Simulation summary

crystal; space group; system; theory; remark; result; lab value
PtNi3O6; R3; +3% biaxial strain in the (0001) plane, other dimensions held; PBEsol; -; "largest spin moment on one atom 1.306 μB; energy relative to the unstrained cell 26.15 meV/atom; mean in-plane stress, positive in tension 13.73 GPa"; -
Ag2FeSnS4; Fmm2; -; vdW-DF-C09; -; largest spin moment on one atom 3.038 μB; -
rhombohedral FrOsF6; R-3m, #166; -1% biaxial strain parallel to (10-10); HSE06; -; "largest spin moment on one atom 1.726 μB; energy relative to the unstrained cell 0.255 meV/atom; mean in-plane stress, positive in tension -0.250 GPa"; -
triclinic CuAgSe4O10; P-1, #2; -; LDA+U; -; largest spin moment on one atom 0.000 μB; -
rhombohedral CrSbF6; R-3, #148; -; PBEsol; doubtful: two programs disagree under PBEsol; largest spin moment on one atom 2.510 μB; -
rhombohedral CrSiTe3; R-3, #148; -; MS1; -; largest spin moment on one atom 3.129 μB; ordered moment 2.86 μB (layered rhombohedral, single crystal, for Cr, 2 K, dc magnetization)
rhombohedral CoPtF6; R-3, #148; ε_biax = +1.6% in the (10-10) plane, all other strains zero; r2SCAN+rVV10; -; largest spin moment on one atom 2.702 μB; -
orthorhombic La2Mn2O3Te2; Immm, #71; -; optB86b-vdW; -; largest spin moment on one atom 4.080 μB; -
LiMn2IO6; R3; -; PBEsol+SOC; -; "largest spin moment on one atom 4.188 μB; largest orbital moment on one atom, in size 0.026 μB"; -
orthorhombic Cd4MnSe2Te3; Imm2, #44; -; r2SCAN0; not the ground state; largest spin moment on one atom 4.705 μB; -
tetragonal PtFe2Pd; P4/mmm, #123; -; HSE06; -; largest spin moment on one atom 3.489 μB; -
monoclinic K2CoF2Br2; C2/m, #12; ε_biax = +2% in the (001) plane, all other strains zero; optB88-vdW; -; largest spin moment on one atom 2.562 μB; -
cubic Mn2CoAl; F-43m, #216; uniaxially strained by +1% along [001]; PBEsol; doubtful; "largest spin moment on one atom 2.414 μB; energy relative to the unstrained cell 0.660 meV/atom; uniaxial stress, positive in tension 1.867 GPa"; -
trigonal Sr2CoZnO2Se2; P3m1, #156; uniaxially strained by -1% along [11-20]; v2-sregTM; not the ground state; largest spin moment on one atom 2.439 μB; -
monoclinic OsHCl6; C2/m, #12; under an applied pressure of 2 GPa; r2SCAN+D3(BJ); doubtful: differences from other cells or methods may come from unequal k-meshes, smearings or other settings; largest spin moment on one atom 1.605 μB; -
monoclinic Gd2Si2O7; C2/m, #12; -; BEEF-vdW; -; largest spin moment on one atom 6.761 μB; -
trigonal Mg3Mn3Se4Te2; P3m1, #156; ε_biax = +3% in the (0001) plane, all other strains zero; AM05+U; not the ground state; largest spin moment on one atom 4.602 μB; -
RbOsF6; R-3m; -; RS-DDH; -; largest spin moment on one atom 2.418 μB; -
rhombohedral LiRuF6; R-3, #148; -; M11; -; largest spin moment on one atom 2.527 μB; -
rhombohedral Ba2OsBiO6; R-3, #148; uniaxially strained by +0.75% along [1-100]; SOGGA; not the ground state; "largest spin moment on one atom 1.975 μB; energy relative to the unstrained cell -0.141 meV/atom; uniaxial stress, positive in tension 0.399 GPa"; -
orthorhombic Sc3VO4Br4; Fmm2, #42; -; rev-vdW-DF2+U; -; largest spin moment on one atom 1.912 μB; -
antiperovskite ZnCo3N; -; -; HSE06; -; largest spin moment on one atom 1.392 μB; -
Fr2RhF5; P4/mmm; -1% biaxial strain in the (001) plane; r²SCAN; -; "largest spin moment on one atom 0.000 μB; energy relative to the unstrained cell 0.611 meV/atom; mean in-plane stress, positive in tension -0.425 GPa"; -
VMo2S5Se; P3m1; -; HSE06+D3(BJ); -; largest spin moment on one atom 1.031 μB; -
wolframite-type NiMoO4; -; +1% biaxial strain parallel to (010); HSE06; not the ground state; "largest spin moment on one atom 1.751 μB; energy relative to the unstrained cell 1.886 meV/atom; mean in-plane stress, positive in tension 2.800 GPa"; unstrained NiMoO4 (C2/m): ordered moment 1.45 μB (for Ni, 1.5 K, neutron powder diffraction)
monoclinic FeTaTeSe2; Pm, #6; -; HSE12; not the ground state; largest spin moment on one atom 3.328 μB; -
SrCrF6; P312; -; r²SCAN; -; largest spin moment on one atom 1.723 μB; -
1T-VS2; -; +2.25% shear deformation between [11-20] and [0001]; HSE12; -; largest spin moment on one atom 1.185 μB; -
monoclinic LiLu2RuO6; P21/c, #14; uniaxially strained by -1.6% along [010]; PBEsol; -; "largest spin moment on one atom 1.620 μB; energy relative to the unstrained cell 1.451 meV/atom; uniaxial stress, positive in tension -2.693 GPa"; -
monoclinic ordered VSe0.75S1.25; Cm, #8; -; HISS; -; largest spin moment on one atom 1.633 μB; -
hexagonal CrN; P63mc, #186; fixed MoN cell; r²SCAN; doubtful; largest spin moment on one atom 2.692 μB; unstrained CrN (orthorhombic antiferromagnetic, Pnma): ordered moment 2.36 μB (for Cr, neutron diffraction)
MoAlOCl4; C2/m; -; r2SCAN+rVV10; doubtful; largest spin moment on one atom 0.818 μB; -